Simulation summary

orthorhombic antiperovskite Sr3SiO; r²SCANh; computed largest energy gap near the Fermi level 0.890 eV; computed HOMO-LUMO energy gap ΔEHL 0.890 eV [observed: optical gap = 0.84 eV (from a Tauc plot for a direct gap, at room temperature, by diffuse reflectance, on a pressed powder)]
MgInAlSe4 in #82, point defect Si(Al), substitution level 1/8; r²SCAN; computed largest energy gap near the Fermi level 2.220 eV; computed HOMO-LUMO energy gap ΔEHL 0.000 eV